Simulation summary

When Al2O3 (corundum, R-3c) is measured, the highest zone-centre phonon is 751 cm⁻¹ (ceramic, Raman backscattering). With PBE+D3(BJ), we obtain for Al2O3 (space group #148) (remark: without LO-TO splitting) a top optical phonon of 730 cm-1.

Calculations on SrAl2Se4 (space group #66) with r²SCAN yield a volume of 27.1 Å³/atom.

Calculations on a sheet of Tl2Se with WC yield an ionization energy of 4.35 eV.

Calculations on Cu2AuIn2 (space group #156) ((10-10) in-plane biaxial strain of -2%) with GGA-PBEsol yield a density of states within about 0.2 eV of the Fermi level of 0.258 states/eV per atom, an energy relative to the unstrained cell of 6.479 meV/atom and a mean in-plane stress, positive in tension of -3.208 GPa.

In experiments on unstrained AlRu (Pm-3m), the volume is 13.39 Å³/atom (diffraction). With GGA-PBEsol, we obtain for B2 AlRu (-1% [111] uniaxial strain) a volume of 13.1 Å³/atom.

Calculations on a sheet of CdO (+1.2% biaxial strain in its plane) with rSCAN (remark: doubtful) yield an energy relative to the unstrained cell of 6.659 meV/atom and a mean in-plane stress, positive in tension of 1.768 N/m.

Calculations on Ti2IrCu (space group #123) (in the Ti2CoCu lattice) with GGA-PBEsol yield a mean distance to the nearest neighbour of 2.575 Å and a mean distance from the Ir site to its 8 nearest neighbours of 2.620 Å.

With GGA-PBEsol, we obtain for ordered Sn0.5Ge0.5S (space group #123) an energy of formation of -0.33 eV/atom.

With GGA-PBEsol, we obtain for L12 VPd3 (remark: not the ground state) a net moment of 0.30 μB/atom.

Calculations on Ge3SiS8 (space group R-3m) with PET-OMAD-S (machine-learned potential) (remark: without LO-TO splitting) yield a top optical phonon of 435 cm-1.

With LAK, we obtain for a freestanding sheet of CdCl2 an ionization energy of 8.59 eV.

Calculations on Sr4Co3F14 (space group #189) with PBE+U yield a net moment of 0.43 μB/atom.

With SevenNet-0 (machine-learned potential), we obtain for rock-salt TbAs ((001) in-plane biaxial strain of -2.25%, no out-of-plane cell relaxation) an energy relative to the unstrained cell of 15.50 meV/atom and a mean in-plane stress, positive in tension of -4.741 GPa.

Calculations on ordered Hf0.5Ti0.5O2 (space group #59) with GW (G₀W₀@PBE) yield a theoretical smallest direct gap of 3.748 eV.

Calculations on HfVO4 (space group #115) with SevenNet-l3i5 (machine-learned potential) (remark: without LO-TO splitting) yield a top optical phonon of 644 cm-1.

With SevenNet-0 (machine-learned potential), we obtain for Al2B3N3P2 (space group #8) (at 10 gigapascals) a volume of 9.2 Å³/atom.